Compound; Symmetry; Case; Theory; Cell volume per atom [Å3/atom]; observed
C10H24N2O4; #12; -; MACE-MPA-0+D3(BJ) (machine-learned potential); 8.9; volume 9.15 Å³/atom (298 K, diffraction)
Ag6As2Sr; #123; at 3 gigapascals; r2SCAN meta-GGA; 19.4; -